When PtPdLaSi2 in P4/nmm is calculated with r2SCAN meta-GGA, the reflectance at 450 nm is 39 %, the reflectance at 550 nm is 44 %, the reflectance at 633 nm is 48 % and the reflectance at 650 nm is 49 %.
We ran r2SCAN meta-GGA on Ga2ZnAuLa in I-4m2 and found that its color coordinate L* is 77, its a* value is -2, its yellowness (b*) is 0.00 and its CIE 1976 a,b chroma is 2.
When Ni6MnNb in P4/mmm is calculated with r2SCAN meta-GGA, the N_4d(EF) of Nb in states/(eV·Nb atom) is 0.23, the N_3d(EF) of Mn in states/(eV·Mn atom) is 0.17 and the N_3d(EF) of Ni in states/(eV·Ni atom) is 0.58.
When KPu2F6 in I4/mmm is calculated with r²SCAN+U, the Drude plasma energy ħΩ_p is 0.69 eV, the root-mean-square Fermi velocity is 0.65 ×10⁵ m/s, the ρ·λ is 69.8 ×10⁻¹⁶ Ω m², the min. plasma freq. is 0.04 eV, the ωp,max is 0.85 eV and the figure of merit ρλ along the optimal transport axis is 46.6 ×10⁻¹⁶ Ω m².
We ran r2SCAN meta-GGA on Ga2Au8Si in C2/m and found that its σ_abs/V for a small spherical nanoparticle in water at λ = 400–700 nm is 14 μm²/μm³ and its σ_abs/V for a small spherical nanoparticle in water at λ = 700–1350 nm is 2.8 μm²/μm³.
We ran r2SCAN meta-GGA on Ca2Y2Zn3 in R-3m and found that its N_3d(EF) of Ca in states/(eV·Ca atom) is 0.40, its N_4d(EF) of Y in states/(eV·Y atom) is 0.68 and its N_3d(EF) of Zn in states/(eV·Zn atom) is 0.007.
We ran r2SCAN meta-GGA on TiZrSbP in P-3m1 and found that its σ_abs/V for a small spherical nanoparticle in water at λ = 400–700 nm is 12 μm²/μm³ and its σ_abs/V for a small spherical nanoparticle in water at λ = 700–1350 nm is 5.8 μm²/μm³.
We ran r2SCAN meta-GGA on CuPdBa3 in P2_1/m and found that its Ba 5p orbital occupancy per atom is 6.0, its barycentre of the filled part of the Ba 5p band referenced to the Fermi energy is -14.37 eV, its Pd 4d orbital occupancy per atom is 9.7, its barycentre of the filled part of the Pd 4d band referenced to the Fermi energy is -2.74 eV, its Cu 3d orbital occupancy per atom is 9.9 and its barycentre of the filled part of the Cu 3d band referenced to the Fermi energy is -2.86 eV.
When BiSn2InAu4 in I4/mmm is calculated with r2SCAN meta-GGA, the reflectance at 450 nm is 84 %, the reflectance at 550 nm is 82 %, the reflectance at 633 nm is 83 % and the reflectance at 650 nm is 83 %.
When NH4AlI4 in I4_1/a is calculated with r²SCAN+rVV10, the mean Bader charge on nitrogen atoms is -1.14 e, the mean Bader charge on hydrogen atoms is 0.48 e, the mean Bader charge on aluminum atoms is 2.20 e and the mean Bader charge on iodine atoms is -0.74 e.
When Pu3BaRb2O12 in P-1 is calculated with r²SCAN+U, the NN Pu–O separation is 1.80 Å, the NN Rb–O separation is 2.86 Å and the NN Ba–O separation is 2.91 Å.
When GaCu5Se6 in Fmm2 is calculated with r2SCAN meta-GGA, the DOS at the Fermi level is 0.69 per eV per atom.
When GaAuSr2N in P2_1/m is calculated with HSE06 hybrid DFT, the theoretical band gap is 0.0 eV.
When GaHoRb2I6 in R-3 is calculated with r²SCAN+rVV10 shifted to the HSE06 gap, the real part of the refractive index at 589 nm with the electric field perpendicular to c is 2.17 and the refractive index for 589 nm light polarised parallel to the c-axis is 2.12.
We ran r2SCAN meta-GGA on GaLa2Si2 in Immm and found that its real permittivity ε′ at 633 nm is 0.51 and its ε″(633 nm) is 26.
We ran r²SCAN+rVV10 on C8H16 in P2_1/c and found that its volume is 7 A^3/atom. In the lab, C8H16 (P21/c) shows a volume of 7.93 Å³/atom (150 K, diffraction).
We ran r²SCAN+rVV10 on HfAg2RbBr8 in P-1 and found that its theoretical Eg (with SOC) is 0.00 eV.
We ran r2SCAN meta-GGA on 155Gd Mössbauer spectroscopy of Sn2Ni2Gd in P4/nmm and found that its gadolinium isomer shift δIS (rel. to source in SmPd3 matrix) is 0.62 mm/s, its Mössbauer quadrupole coupling of gadolinium is 1.58 mm/s, its principal EFG component Vzz at the Gd site is 3.58 ×10²¹ V/m² and its Gd quadrupolar asymmetry parameter ηQ is 0.05.
When C14H12ClNO2S in P-1 is calculated with r²SCAN+rVV10 shifted to the HSE06 gap, the refractive index for 589 nm light polarised at an angle of 34° to the b-axis is 1.79, the RI at 589 nm (vibration direction 31° from a) is 1.85 and the refractive index at 31° from [001] at a wavelength of 589 nm is 1.99.
When RbLaBeSe3 in Cmcm is calculated with r²SCAN+rVV10, the mean energy of the filled selenium 4p states measured from the valence band edge is -1.44 eV.
When CuPt5Mg4 in P4/mmm is calculated with r2SCAN meta-GGA, the mean Bader charge on magnesium atoms is 1.62 e, the mean Bader charge on platinum atoms is -1.38 e and the mean Bader charge on copper atoms is 0.39 e.
When NaPbIn2Br6 in R3 is calculated with r²SCAN+rVV10 shifted to the HSE06 gap, the real part of the refractive index at 589 nm with the electric field perpendicular to c is 2.06 and the refractive index for 589 nm light polarised parallel to the c-axis is 1.94.
When Ga3Mg in Pm-3m is calculated with r2SCAN meta-GGA (remark: metallic, and in good metals electrons carry most of the heat), the ratio of bulk modulus to shear modulus is 3.49, the P-wave velocity VP is 3.85 km/s, the transverse sound velocity is 1.75 km/s, the average sound velocity is 1.98 km/s, the T_Debye is 225 K and the theoretical minimum κL is 0.60 W/mK.
We ran r2SCAN meta-GGA on thorium dodecaboride in Fm-3m and found that its Drude plasma energy ħΩ_p is 5.89 eV, its root-mean-square Fermi velocity is 9.80 ×10⁵ m/s and its ρ·λ is 13.9 ×10⁻¹⁶ Ω m².